Calculated properties

## Sr2HgI4 (R-3m, no. 166)
rVV10 results
E_f: -1.72 eV per atom

## CdI2Cl (C2, no. 5)
HSE06 hybrid DFT results
remark: doubtful: the cell and its end members may not have kept one structure
ΔH_mix relative to CdI3 (C2) and CdCl3 (C2): 38.52 meV/atom

## CaMgCu (I4mm, no. 107)
r2SCAN meta-GGA results
cell volume per atom: 22.2 Å^3/atom

## CrTiSi3C5 (P3m1, no. 156)
r2SCAN meta-GGA results
magnetic moment: 0.20 μ_B/atom

## RbLiHgTe2 (Cmme, no. 67)
r2SCAN meta-GGA results
average ε∞: 5.106
n_avg (long-wavelength limit, mean over directions): 2.260

## YHfAu2Ge2 (P-3m1, no. 164)
DFT (PBEsol) results
lowest q = 0 optical phonon frequency ν_opt (minus sign if imaginary): -50.08 1/cm

## LiTiCu4 (F-43m, no. 216)
BEEF-vdW results
density of states within about 0.2 eV of the Fermi energy: 0.784 states/eV per atom

## CsNO3 (R32)
r2SCAN meta-GGA results
remark: without LO-TO splitting
highest phonon wavenumber at q = 0 (without LO–TO splitting): 1394 1/cm

## SiGe7 (P3m1)
DFT (PBEsol) results
cell volume per atom: 22.4 Å^3/atom

## LiTaPtZn (F-43m)
PET-OMat-S (machine-learned potential) results
longitudinal sound velocity vl (polycrystalline): 4.444 km s⁻¹
vt (polycrystal): 2.315 km s⁻¹
Debye temperature from elastic wave velocities: 314.6 K

## GeSbTe3 (P21/m, no. 11), at a pressure of 2 GPa
DFT-LDA results
cell volume per atom: 27.9 Å^3/atom

## Ag2ZnPbS4 (I-4), -0.5% biaxial strain in the (001) plane
r2SCAN50 results
calculated Eg^dir: 3.054 eV

## Mg2Sn3S5 (R-3m, no. 166)
PET-OMat-S (machine-learned potential) results
bulk modulus: 60 GPa

## KTaN2 (I-42d)
HSE06 hybrid DFT results
calculated Eg^dir: 3.651 eV
lab value: KTaN2 (Pbca): band gap = 2.5 eV (powder, diffuse reflectance)

## HfAuGa (F-43m, no. 216)
LMBJ results
calculated Eg^dir: 1.040 eV

## MgHfIrAl (F-43m, no. 216)
r2SCAN meta-GGA results
E_f: -0.71 eV per atom